Computed values

Formula  Symmetry  System  observed  Theory  Remark  Result
cubic SrTiO3  Pm-3m, no. 221  -  -  LDA  doubtful  hole mass (harmonic mean over directions) 1.259 m_e
Ba2TiSnO6  P4/mmm, no. 123  -  -  PBEsol  -  lattice constant a 5.732 Å; lattice constant c 4.073 Å; density 6.667 g/cm³; mean distance to the nearest neighbour 2.169 Å
beta-MnO2  P42/mnm  -0.5% biaxial strain in the (100) plane  unstrained MnO2 (β, P42/mnm): band gap = 0.26 eV  PBE  -  calculated band gap 0.0 eV
rhodochrosite (MnCO3)  -  -1.5% (10-10) biaxial strain, out-of-plane dimension fixed  -  PBE  -  calculated smallest direct gap 2.250 eV
MgZn5O6  Cm  +2.4% biaxial strain in the (001) plane, other dimensions held  -  MACE-MPA-0 (machine-learned potential)  -  energy relative to the unstrained cell 12.32 meV/atom; mean in-plane stress, positive in tension 6.237 GPa
ordered Sr0.5Ca0.5O  R-3m, no. 166  -  -  PBE  -  lowest optical phonon at the zone centre (negative if imaginary) 129.2 cm⁻¹
MnFeTe2  -  isolated sheet, -1% in-plane uniaxial strain perpendicular to the shortest lattice vector  -  PBE  -  density of states within about 0.2 eV of the Fermi level 0.606 states/eV per atom; spin polarisation near the Fermi level 52.12 %; largest spin moment on one atom 2.005 μB
Ni4SiGe3  Pm  -2.25% biaxial strain in the (010) plane, other dimensions held  -  PBEsol  -  mean distance to the nearest neighbour 2.283 Å; shortest distance from Si to its first shell of neighbours 2.238 Å; longest distance from Si to its first shell of neighbours 2.395 Å
SnGe3SeTe3  Cm, no. 8  +2% (001) biaxial strain  -  PBE  -  volume 29 Å³ per atom
GeO2  P63/mmc, no. 194  -  GeO2 (rutile, P42/mnm): band gap = 4.68 eV  HSE06@PBE  -  calculated band gap 4.9 eV
Pt2Ni2SiGe3  Pm  +1.5% biaxial strain in the (001) plane  -  PBEsol  -  density of states within about 0.2 eV of the Fermi level 0.320 states/eV per atom; energy relative to the unstrained cell 4.352 meV/atom; mean in-plane stress, positive in tension 3.325 GPa
MgZn4O5  R3m  on the lattice of CdZn4O5  Zn0.8Mg0.2O (alloy, Fm-3m): smallest direct gap = 4.73 eV (film, abstract says band gap)  PBE  -  calculated smallest direct gap 0.796 eV
SrBaRu2O6  P4/mmm  -1.5% biaxial strain in the (001) plane, other dimensions held  -  MACE-MPA-0 (machine-learned potential)  -  energy relative to the unstrained cell 6.983 meV/atom; mean in-plane stress, positive in tension -5.988 GPa
Pb2RuNbO6  I4/m  -  -  MACE-MPA-0 (machine-learned potential)  without LO-TO splitting  highest zone-center phonon 665 cm⁻¹
La3YO6  P3m1, no. 156  -  -  AM05  -  hole mass (harmonic mean over directions) 2.119 m_e
Ge3Si7  R3m  -  -  PET-MAD-S 1.6 (machine-learned potential)  -  bulk modulus 82 GPa
YScO3  P63/mmc, no. 194  -  -  MS2  -  calculated smallest direct gap 3.538 eV
BaSc4Si3  P4/mmm, no. 123  -  -  PBE  -  lowest optical phonon at the zone centre (negative if imaginary) 92.08 cm⁻¹
ordered Ga0.75Al0.25N  P-43m, no. 215  -  Ga0.75Al0.25N (alloy, amorphous): optical gap = 4.1 eV (film, from transmission cutoff near 300 nm, UV-visible transmission)  GW (G0W0@PBE)  -  calculated band gap 3.7 eV
Pb3NiRhO6  R-3c, no. 167  -  -  PBE+U  -  magnetic moment 0.1 μB per atom
SnSi11  Cm, no. 8  -  -  HSE06@PBE  doubtful: the step to a band edge, which was taken from another method's bands, may not hold here  calculated smallest direct gap 0.926 eV
theta-TaN  P-6m2  -  volume = 10.78 Å³/atom (diffraction)  PET-MAD-S 1.6 (machine-learned potential)  -  volume 11 Å³ per atom
HgZn2SeTe2  I-4m2  -  -  PBEsol+D3(BJ)  -  elastic Debye temperature 175.0 K
InBiSe  P3m1, no. 156  -  -  PBE+D3(BJ)  -  density of states within about 0.4 eV of the Fermi level 0.549 states/eV per atom
ordered Zr0.5Ti0.5O2  Pc, no. 7  -  -  LDA  -  volume 11 Å³ per atom
K6NbSbSe8  R3, no. 146  -  -  PBEsol  -  calculated smallest direct gap 1.431 eV
GaAl2Sb3  P3m1, no. 156  -  -  PBE  -  lowest optical phonon at the zone centre (negative if imaginary) 42.63 cm⁻¹
Na  Im-3m  -  volume = 39.49 Å³/atom (293 K, diffraction)  MACE-MPA-0 (machine-learned potential)  -  volume 37 Å³ per atom
Si3Ge3N8  Pm  +2.4% biaxial strain in the (001) plane  -  PBE  -  hole mass (harmonic mean over directions) 1.216 m_e; mean in-plane stress, positive in tension 8.703 GPa
GeBiSbTe4  R-3m, no. 166  +2% [1-100] uniaxial strain  -  LDA  doubtful: the gap is so narrow that the bands may be inverted  electron effective mass 0.12 electron masses
Sc2GeHfO7  Cm, no. 8  +2% (001) biaxial strain, out-of-plane dimension fixed  -  revTPSS  -  calculated band gap 4.3 eV
monoclinic HfO2  P21/c, no. 14  -  highest zone-centre phonon = 773 cm⁻¹ (Raman scattering)  PBEsol  without LO-TO splitting  highest zone-center phonon 768 cm⁻¹